DFT results

When Cd2NaCsSb2 (C2/m, monoclinic) is calculated with GGA-PBEsol, the volume per atom is 31 Å³/atom. We ran r2SCAN+SOC on a substitutional Nb impurity at the Ta site in Ru5Ta2As (Pbam, orthorhombic) (1 in 8) and found that its density of states N(E) averaged over approximately E_F ± 0.4 eV is 0.458 states/eV per atom. We ran SOGGA11 on a substitutional Zn impurity at the Pd site (site 1 of 2) in Pd2PtCo3 (P3m1, trigonal) (25% Zn) and found that its density of states N(E) averaged over approximately E_F ± 0.4 eV is 1.175 states/eV per atom, its spin polarization near the Fermi level is -61.14 %, its M_tot per cell is 11.93 Bohr magnetons and its maximum site-projected spin moment is 1.960 Bohr magnetons. We ran PET-OMAD-S (machine-learned potential) on Hf substituting for Zr (site 1 of 2) in Zr3Ta4C7 (C2/m) (1 in 9) and found that its substitution energy E_sub is -0.1 eV. When the neutral Al vacancy (site 1 of 2) in Al2HgSeTe3 (P1, triclinic) (35-atom cell) is calculated with HLE16, the calculated largest energy gap near the Fermi level is 0.954 eV and the calculated energy gap between occupied and unoccupied states is 0.954 eV. When neutral N at an interstitial site in Fe9Nb2Zr (R-3m, rhombohedral) (36-atom cell, from the pure elements) is calculated with GGA-PBEsol, the formation energy E_f is -0.3 eV. When the (110) surface of Cs2RbScF6 (Fm-3m) (9.9 Å film) is calculated with r²SCAN, the electron affinity is 1.2 eV. When Ga6Ag (P4/mmm, tetragonal) is calculated with HSEsol, the density of states N(E) averaged over approximately E_F ± 0.4 eV is 0.307 states/eV per atom. We ran HSE on the CrB-type GaSc(100) surface (11.9 Å film) and found that its calculated band gap E_g is 0.0 eV. When BiVO4 (C2) is calculated with MACE-MPA-0 (machine-learned potential), the volume per atom is 17 Å³/atom. As measured, BiVO4 (Pbcn) has a volume of 13.51 Å³/atom (diffraction). We ran r²SCAN on Ca8Mg2Rh (C2/m) and found that its shortest interatomic distance d_min is 2.788 angstrom. We ran HSE on MgPbAsO4Cl (C2/c, monoclinic) and found that its hole eff. mass (directional harmonic avg.) is 2.344 m_0.